Computed values

Task: estimate the PBEsol result for orthorhombic YNiS3 (yttrium nickel sulfide) (#62).
Answer: mean atomic volume 17 Å³/atom

Q: What does r2SCAN give for orthorhombic PbMgSn2S4 (lead magnesium tin sulfide) (#65)?
A: The mean atomic volume is 23 Å³/atom.

Q: What does MACE-MPA-0 (machine-learned potential) give for hexagonal HfNi6Ge6 (hafnium nickel germanide) (#191) (-1.5% isotropic strain within the (0001) plane)?
A: The mean atomic volume is 13 Å³/atom.

Task: estimate the r2SCAN result for tetragonal Ca2VO4 (calcium vanadium oxide) (#139).
Answer: mean atomic volume 12 Å³/atom

Q: What does r2SCAN give for rhombohedral Cd5SSe3Te (#160)?
A: The mean atomic volume is 23 Å³/atom.

Task: estimate the PBEsol result for rhombohedral KPrS2 (potassium praseodymium sulfide) (#166) (+1.6% isotropic strain within the (0001) plane).
Answer: mean atomic volume 27 Å³/atom
When unstrained KPrS2 (R-3m) is measured, the volume is 27.77 Å³/atom (302 K, diffraction).

Task: estimate the r²SCAN+D3(BJ) result for hexagonal TiTe2 (titanium telluride) (#186).
Answer: mean atomic volume 27 Å³/atom
As measured, TiTe2 (P-3m1) has a volume of 26.76 Å³/atom (diffraction).

Q: What does MACE-MPA-0 (machine-learned potential) give for CsPbBr3 (R-3c)?
A: The mean atomic volume is 43 Å³/atom.
Measurements on CsPbBr3 (Pnma) find a volume of 39.66 Å³/atom (293 K, diffraction).

Q: What does BEEF-vdW give for cubic Nb-Ru-Fe-In compound NbRuFeIn (#216) (-1.5% isotropic strain within the (001) plane)?
A: The mean atomic volume is 15 Å³/atom.

Q: What does rVV10 give for monoclinic C12H4Cl4S4 (#14) (at 4 GPa)?
A: The mean atomic volume is 13 Å³/atom.
In experiments on C12H4Cl4S4 (P21/c) at ambient pressure, the volume is 14.94 Å³/atom (123 K, diffraction).

Q: What does optPBE-vdW give for rhombohedral AgBiSe2 (silver bismuth selenide) (#160)?
A: The mean atomic volume is 32 Å³/atom.
As measured, AgBiSe2 (R-3m) has a volume of 24.77 Å³/atom (diffraction).

Q: What does optB88-vdW give for ZrTaW2C4 (C2/m) (at 3 GPa)?
A: The mean atomic volume is 11 Å³/atom.

Q: What does r2SCAN give for monoclinic Sr2GaSiP (#11)?
A: The mean atomic volume is 28 Å³/atom.

Q: What does SG4 give for tetragonal MgPb4SSe4 (#87) (-0.5% isotropic strain within the (001) plane)?
A: The mean atomic volume is 26 Å³/atom.

Q: What does AM05 give for rock-salt SnSe (+0.75% isotropic strain within the (111) plane)?
A: The mean atomic volume is 27 Å³/atom.
Experimentally, unstrained SnSe (Fm-3m) has a volume of 27.27 Å³/atom (diffraction).

Q: What does r2SCAN give for cubic HfAuF6 (hafnium gold fluoride) (#225) (remark: doubtful)?
A: The mean atomic volume is 19 Å³/atom.